First-principles data

Pr2NiO4 [Cmce] by r²SCAN+U -> atomic volume 13.4 Å³/atom; vs measured: volume = 13.16 Å³/atom (diffraction)
BaSe6Si4Sr7 [P21/m, No. 11] by r2SCAN -> atomic volume 30.4 Å³/atom
C4O2Ti9 [P-3c1, No. 165] by r2SCAN -> atomic volume 11.6 Å³/atom
Ca5Ga6O14 [Cmc21, No. 36] by r2SCAN -> atomic volume 13.6 Å³/atom
IrNi2 [Immm, No. 71] by r2SCAN -> atomic volume 12.0 Å³/atom
InOSc [R-3m, No. 166] by r2SCAN -> atomic volume 17.7 Å³/atom
Ga4Gd12O23 [Pm, No. 6] by r2SCAN -> atomic volume 14.2 Å³/atom
MgBe2F6 [C2] by r2SCAN -> atomic volume 12.8 Å³/atom
Mo2W [I4/mmm, No. 139] by PBEsol -> atomic volume 15.4 Å³/atom
Os3As4S2 [P21/c] by r2SCAN -> atomic volume 17.0 Å³/atom
Cu3AsS4 [R3m] by r2SCAN -> atomic volume 18.7 Å³/atom; vs measured: Cu3AsS4 (Pmn21): volume = 18.37 Å³/atom (diffraction)
B2RuSc [Pnma, No. 62], ISPIN = 1 by r2SCAN -> atomic volume 11.2 Å³/atom
silver antimonate (AgSbO3) [R-3c, No. 167] by r2SCAN -> atomic volume 11.9 Å³/atom; vs measured: AgSbO3 (Fd-3m): volume = 13.44 Å³/atom (298 K, diffraction)
Mg12O48SeW11 [C2, No. 5] by r²SCANh -> atomic volume 10.8 Å³/atom
Bi2O4Pb [P2, No. 3] by optB86b-vdW -> atomic volume 18.2 Å³/atom
In2Ta3S6 [P-62m] by r²SCAN+rVV10 -> atomic volume 20.9 Å³/atom
Co2Ni6Be3ZnSi4 [F-43m] by r2SCAN -> atomic volume 10.1 Å³/atom
AuO24Sn7Sr8 [P-1, No. 2] by r²SCANh -> atomic volume 13.2 Å³/atom
AsCaRb [P4/nmm, No. 129] by HSE06+D3 -> atomic volume 32.7 Å³/atom
Al2MoO6 [P42/mnm, No. 136] by PBEsol -> atomic volume 9.6 Å³/atom
AlMo8Si7Tc16 [Fm-3m, No. 225], ISPIN = 1 by r2SCAN -> atomic volume 14.0 Å³/atom
BV2 [I4/mcm, No. 140] by r2SCAN -> atomic volume 10.4 Å³/atom
C3HfNb2 [Immm, No. 71] by r2SCAN -> atomic volume 11.6 Å³/atom
InAlO3 [C2/m] by r2SCAN -> atomic volume 11.8 Å³/atom